Computed values

- VSn3S4Te4 (space group P3m1), P substituting for S (site 4 of 4), 1 in 12: BEEF-vdW (remark: doubtful: the cells may differ in a second way, such as a distortion that only some of them made, so their differences needn't come from the stated change) mean density of states in a window of roughly ±0.4 eV centred on EF 0.537 states/eV per atom, spin polarization ratio near the Fermi energy 24.29 %, net spin magnetic moment per cell 3.626 μ_B, maximum local spin moment 1.451 μ_B
- La₂TiZnBiAsO₂ (space group I2₁2₁2₁): DFT-r2SCAN mean density of states in a window of roughly ±0.4 eV centred on EF 0.539 states/eV per atom, alloy formation enthalpy from the P-4m2 parent compounds La₂TiZnAs₂O₂ and La₂TiZnBi₂O₂ 18.44 meV/atom
- Li₃LaAu₄ (space group C2/m): optPBE-vdW mean density of states in a window of roughly ±0.4 eV centred on EF 0.378 states/eV per atom
- MgY2Au (space group P4/mmm): DFT-PBEsol elastic stiffness coefficient c13 43.70 GPa, elastic stiffness coefficient c33 69.98 GPa, elastic stiffness coefficient c44 34.86 GPa, Poisson's ratio from the Hill-averaged bulk and shear moduli 0.297, aggregate compressional wave velocity VP 3.763 km s⁻¹, transverse wave speed cT in a polycrystalline solid 2.023 km s⁻¹
- MgYAuCu (space group F-43m), Ag substituting for Au, 1 in 8: DFT-PBEsol energy of substitution 0.99 eV
- cubic zinc peroxide, rhenium at the zinc position (Re_Zn), 1 out of 8: PBE0 (remark: doubtful) calculated largest gap near EF 0.865 eV, calculated gap between the highest occupied and lowest unoccupied levels 0.000 eV; vs lab value: ZnO2 (Pa-3): band gap 4.5 eV (nanostructure, optical measurement)
- CaAu₄Ag₂ (space group I4/mmm), (101) surface plane, t_film = 8.5 Å: DFT-HSE06 calculated VBM–CBM gap 0.00 eV
- BaSrTiS₄ (space group I4mm): DFT-PBEsol atomic volume 23.7 A^3/atom
- Ga₄NP₂As (space group Cm), (010) surface plane, t_film = 9.3 Å: HSE12 electron affinity (EA) 3.83 eV
- HgGaSbTe (space group R3m), (11-20) surface plane, t_film = 8.9 Å: DFT-HSE06 calculated lowest direct bandgap 1.496 eV
- ordered Ba₀.₂₅Sr₀.₂₅Ca₀.₅AuIn (space group C2/m): DFT-PBEsol atomic volume 25.6 A^3/atom
- HfZrC (space group P3m1), (11-20) surface plane, t_film = 8.2 Å: HISS mean density of states in a window of roughly ±0.2 eV centred on EF 0.538 states/eV per atom
- cesium uranate (Cs₂UO₄) (space group I4/mmm): DFT-r2SCAN atomic volume 20.7 A^3/atom
- Sc₄BiS₂ (space group P2₁/m), arsenic at the bismuth position (As_Bi), 1 out of 4: r²SCAN+SOC mean density of states in a window of roughly ±0.4 eV centred on EF 0.548 states/eV per atom
- ordered NbAs₀.₅P₀.₅ (space group P1), titanium at the niobium position (Ti_Nb) (site 1 of 4), 1 out of 12: DFT-PBEsol (remark: doubtful) energy of substitution -0.03 eV
- CdSnZn₂Te₄ (space group I-4), (100) surface plane, t_film = 9.8 Å: DFT-HSE06 specific surface energy 0.26 J/m²
- SrVZnF₆ (space group P312), (11-20) surface plane, t_film = 10.8 Å: DFT-HSE06 ionization energy 4.91 eV
- Hg3SeTe2 (space group Imm2): DFT-PBEsol atomic volume 32.5 A^3/atom
- CaYRh₄Ge₄ (space group Cmmm), cobalt at the rhodium position (Co_Rh), 1 out of 12: r²SCAN+rVV10 energy of substitution 1.14 eV
- Hf₂RuSi₂ (space group P4/mbm), (100) surface plane, t_film = 9.4 Å: DFT-r2SCAN mean nearest-neighbour (NN) spacing 2.550 Å, extent of the slab's atomic coordinates along the surface normal 8.307 Å, shortest interatomic distance d_min 2.412 Å
- ZrAuIn (space group P6₃mc), (11-20) surface plane, t_film = 4.6 Å: HISS work function φ 4.48 eV
- tricopper silicide (Cu₃Si) (space group P6₃/mmc), (0001) surface plane, t_film = 6.1 Å: r²SCAN+D4 specific surface energy 1.55 J/m²
- Pd4AgAu3Zn2 (space group Amm2): DFT-r2SCAN density ρ 13.44 g cm⁻³, mean nearest-neighbour (NN) spacing 2.690 Å, unit cell dimension a 4.147 Å, unit-cell parameter b 4.156 Å, lattice constant c 18.00 Å, average bond length from Au to its 12 closest atoms 2.890 Å
- Sc₂Ni₂Zn (space group Immm), (010) surface plane, t_film = 5.1 Å: DFT-r2SCAN mean density of states in a window of roughly ±0.2 eV centred on EF 0.965 states/eV per atom
- NaAg₃ZrS₄ (space group P-43m): DFT-PBEsol electron effective mass 0.31 m_e
- TaTiMoAl8Ni (space group P3m1): DFT-PBEsol mean density of states in a window of roughly ±0.4 eV centred on EF 0.424 states/eV per atom, alloy formation enthalpy from the P3m1 parent compounds Ta₂MoAl₈Ni and Ti₂MoAl₈Ni -6.407 meV/atom
- γ-gallium selenide (space group R3m), silicon at the selenium position (Si_Se) (site 2 of 2), 1 out of 14: TM calculated largest gap near EF 0.448 eV, calculated gap between the highest occupied and lowest unoccupied levels 0.216 eV; vs lab value: undoped GaSe (R3m): band gap 2.1 eV (Photoluminescence)
- C54 titanium disilicide (space group Fddd), K-on-Ti substitution, 25% K doping: v2-sregTM mean density of states in a window of roughly ±0.4 eV centred on EF 0.502 states/eV per atom
- YPt₉Ga₂ (space group P4/mmm), neutral gallium monovacancy (V_Ga), 24-atom host supercell, chemical potentials taken from the elemental phases: r²SCAN+SOC (remark: doubtful: it includes the strain energy of another functional's geometry) E_form 2.60 eV
- CaAuSb (space group P6₃mc), (11-20) surface plane, t_film = 7.0 Å: rVV10 calculated lowest direct bandgap 0.205 eV
- neodymium tritelluride (NdTe₃) (space group Cmcm): HISS calculated VBM–CBM gap 0.00 eV
- quaternary Heusler MnRhCoSn (space group F-43m), (110) surface, 4.3 Å film: DFT-HSE06 mean density of states in a window of roughly ±0.2 eV centred on EF 0.421 states/eV per atom, spin polarization ratio near the Fermi energy -15.57 %, maximum local spin moment 4.204 μ_B